Calculated properties

Ag2CdGeSe2Te2 in P1, #1 by DFT-HSE06 => volume 29.4 A^3/atom
Fr2MgF4 in I4/mmm, #139 by DFT-HSE06 => volume 20.0 A^3/atom
AgCu4 in I4/mmm, #139 by DFT-PBEsol => volume 12.4 A^3/atom
La2Rh3Zn in P63/mmc, #194 by DFT-r2SCAN => volume 19.0 A^3/atom
GaAl2B2P5 in Imm2, #44 by PET-MAD-S 1.6 (machine-learned potential) => volume 16.6 A^3/atom
BaPtAuBiSb in P21/m, #11 by MS0 => volume 25.7 A^3/atom
Zr8Ga2BC in P422 by DFT-PBEsol => volume 17.5 A^3/atom
IrRh2Pt in R-3m, #166 by DFT-r2SCAN => volume 14.2 A^3/atom
scheelite-type europium(II) molybdate by DFT-r2SCAN => volume 13.9 A^3/atom
In6Al3GaP2As8 in C2, #5 by MACE-MPA-0 (machine-learned potential) => volume 26.4 A^3/atom
V3B4 in C2/m, #12 by DFT-HSE06 => volume 8.3 A^3/atom; vs lab value: V3B4 (Immm): volume 8.52 Å³/atom (diffraction)
Al2In4N5As in Cm, #8 by DFT-PBEsol => volume 15.3 A^3/atom
CaZnW2O8 in I-4 by DFT-r2SCAN => volume 12.0 A^3/atom
BaIn2O4 in P21/m by SevenNet-0 (machine-learned potential) => volume 16.4 A^3/atom; vs lab value: BaIn2O4 (P21/c): volume 14.68 Å³/atom (diffraction)
SrNi5P2 in Immm, #71 by PET-OMat-S (machine-learned potential) => volume 13.9 A^3/atom
Ba2Sr2PBr5 in Immm by DFT-PBEsol (remark: doubtful: two programs disagree under PBEsol) => volume 35.0 A^3/atom
Sc8C2O in C2/m, #12 by DFT-PBEsol => volume 17.5 A^3/atom
Sr4Ni3PdIn4 in Pm by SevenNet-l3i5 (machine-learned potential) => volume 24.4 A^3/atom
In2Te in P-3m1, #164 by DFT-PBEsol => volume 29.7 A^3/atom
copper germanium telluride in Cmc21, #36 by DFT-r2SCAN => volume 26.8 A^3/atom
Rb2MnHgCl6 in Fm-3m, #225 by r²SCAN+rVV10 (remark: not the ground state) => volume 26.9 A^3/atom
Cd2Ga8P8SeS in Pm, #6 by DFT-HSE06 => volume 21.5 A^3/atom
Bi3GaO6 in P21/c, #14 by SevenNet-l3i5 (machine-learned potential) => volume 14.3 A^3/atom
NaMg2AlSeS3 in Cm, #8 by DFT-r2SCAN => volume 23.6 A^3/atom
CaNbO3 in R3c, #161 by r²SCAN+D3(BJ)-ATM => volume 12.3 A^3/atom
LiCu2AgCl4 in I-4, #82 by DFT-r2SCAN => volume 21.1 A^3/atom
HfZr2PtAuNiAl3 in Imm2, #44 by DFT-PBEsol => volume 17.0 A^3/atom
Al3GaSb4 in P-43m by DFT (LDA) => volume 28.2 A^3/atom
CuAg3Hg2Si2S8 in P1 by DFT-HSE06 => volume 21.8 A^3/atom
Rb2CaCl2I2 in I4/mmm, #139 by DFT-r2SCAN => volume 38.4 A^3/atom
Li8Rh4Al3Ga in P-43m, #215 by DFT-PBEsol => volume 13.2 A^3/atom
NbRu4CuAl4 in Amm2, #38 by DFT-PBEsol => volume 13.6 A^3/atom